GaAlN2 (gallium aluminum nitride) (R-3m, No. 166), at 9 GPa by DFT-PBEsol -> volume 8.6 Å³ per atom
intermetallic YNi3Zn2 (Cmmm, No. 65) by DFT-PBEsol -> volume 14.1 Å³ per atom
intermetallic MgGa (R-3m, No. 166) by DFT (LDA) -> volume 18.9 Å³ per atom; vs measured: MgGa (I41/a): volume 19.16 Å³/atom (diffraction)
GeSe2 (I-42d, No. 122) by SCAN+rVV10 -> volume 26.8 Å³ per atom
TiIrCuAl (F-43m) by DFT-r2SCAN -> volume 13.9 Å³ per atom
K3HCl2 (P-3m1, No. 164), ε_[11-20] = +1.5%, uniaxial by PET-OMat-S (machine-learned potential) -> volume 29.9 Å³ per atom
MnGaGe (manganese gallium germanide) (P4/nmm, No. 129), under biaxial strain of -3.6% in the (100) plane by r2SCAN+rVV10 -> volume 14.4 Å³ per atom
PbMg2SiP4 (I-4, No. 82) by HISS -> volume 23.1 Å³ per atom
moganite (SiO2) by PET-OMat-S (machine-learned potential) -> volume 13.7 Å³ per atom; vs measured: volume 12.67 Å³/atom (298 K, diffraction)
BiSbSe2Te (P21/m) by HSE06+D3(BJ) -> volume 28.1 Å³ per atom
MoCo3 (Pm-3m) by PET-OMat-S (machine-learned potential) -> volume 11.5 Å³ per atom; vs measured: MoCo3 (P63/mmc): volume 11.69 Å³/atom (diffraction)
Zr5TiO6 (P-6) by DFT-HSE06 -> volume 12.3 Å³ per atom
Sc3Ir2Zn (P4/mmm) by DFT-PBEsol -> volume 16.8 Å³ per atom
1T-SnSe2 (P-3m1), +4.5% uniaxial strain along [11-20] by HSE06+D3(BJ) -> volume 25.2 Å³ per atom; vs measured: unstrained SnSe2 (P-3m1): volume 25.73 Å³/atom (diffraction)
Ag2BaSiS3Se (P1, No. 1) by DFT-r2SCAN -> volume 24.0 Å³ per atom
intermetallic TiMo2Pt (P4_2/mmc, No. 131) by DFT-PBEsol -> volume 15.3 Å³ per atom
Li2MgSiTe4 (I-42m, No. 121), ε_[100] = +1%, uniaxial by MACE-MPA-0 (machine-learned potential) -> volume 30.9 Å³ per atom
Al4GaNPAs3 (Cm) by LC-ωPBE -> volume 18.8 Å³ per atom
Sc2InO (scandium indium oxide) (R-3m, No. 166) by WC -> volume 16.5 Å³ per atom
Zr3S5Te (P3m1), +1.5% uniaxial strain along [11-20] by HSE06+D3(BJ) -> volume 22.6 Å³ per atom
Mg3HgS2Se2 (R3m) by DFT (LDA) -> volume 24.2 Å³ per atom
CdGa2SnAs4 (I-42m) by DFT-HSE06 -> volume 25.6 Å³ per atom
ringwoodite (Mg2SiO4) by SevenNet-0 (machine-learned potential) -> volume 9.7 Å³ per atom; vs measured: volume 9.36 Å³/atom (diffraction)
intermetallic YAu2 (I4/mmm, No. 139) by rev-vdW-DF2 -> volume 20.7 Å³ per atom